Formula  Space group  Case  measured  Functional  Remark  Result
Ta4W3Mo  Pmmm  Nb substituting for Ta (next to 4 Mo and 4 W), 1 in 16  -  HSE06  -  N(E) within ~0.4 eV of EF 0.655 states/eV per atom
R-Nb2O5  C2/m  (010) surface, 5.7 Å film  bulk Nb2O5 (orthorhombic T-phase, Pbam): band gap 3.42 eV (powder, UV-vis spectroscopy)  HSE03  -  theoretical direct band gap 3.909 eV
CdBi2PbO6  R3  H dopant on an O site (site 1 of 2), 1/24 substitution  -  WC  doubtful: it includes the strain energy of another functional's geometry  substitution energy E_sub 2.90 eV
Ca2IrSi  R3m  -  -  r²SCAN  -  N(E) within ~0.4 eV of EF 0.687 states/eV per atom
AgIn2BiTe2  I-4m2  -  -  r²SCAN  -  a 4.649 Å; cell length c 19.77 Å; ρ_calc 6.232 g/cm³; average nearest-neighbour interatomic distance 2.834 Å; avg. distance from Bi to its 4 NNs 2.892 Å
AuZn5  P-62m  -  -  HSE06  -  N(E) within ~0.2 eV of EF 0.136 states/eV per atom
Ti2RuFe2IrZn2  P-4m2  -  -  PBEsol  -  a 4.192 Å; cell length c 5.928 Å; ρ_calc 10.06 g/cm³; average nearest-neighbour interatomic distance 2.559 Å; avg. distance from Zn to its 8 NNs 2.567 Å
Mg4CuIn (010) surface  C2/c  12.4 Å slab  -  GAM  doubtful: it includes the strain energy of another functional's geometry  specific surface energy 0.73 J/m^2
Co2AuCu3Sn6  P312  -  -  PBEsol+DMFT  -  largest long-lived d-shell local moment in the paramagnetic state 0.264 Bohr magnetons; largest unscreened (instantaneous) d-shell local moment 1.397 Bohr magnetons
TaNbC2  R3m  P dopant on a C site (site 3 of 8), 4.17% P doping  -  HSE06  -  N(E) within ~0.4 eV of EF 0.277 states/eV per atom
Zr2Co2Sn (100) surface  Cmmm  3.9 Å slab  -  LDA  -  N(E) within ~0.2 eV of EF 0.967 states/eV per atom
LaPdZnGa2  I-4m2  -  -  SevenNet-0 (machine-learned potential)  -  second-order elastic constant C11 106.1 GPa; second-order elastic constant C12 64.98 GPa; second-order elastic constant C13 78.81 GPa; second-order elastic constant C33 98.20 GPa; second-order elastic constant C44 -17.64 GPa
Ba2TlPCl2  P-6m2  -  -  r²SCAN  -  cell volume per atom 34.8 Å³ per atom
titanium monosulphide (110) surface  I41md  11.3 Å slab  -  HSE06  -  VBM depth below vacuum 3.29 eV
Ti2FeIn  P4/mmm  -  -  PBEsol  without LO-TO splitting  highest optical phonon frequency at Γ 295 cm⁻¹
MgAl2Se4  P-42m  -  -  SCAN  -  theoretical largest gap near EF 2.641 eV; theoretical ε(lowest unoccupied) − ε(highest occupied) 2.641 eV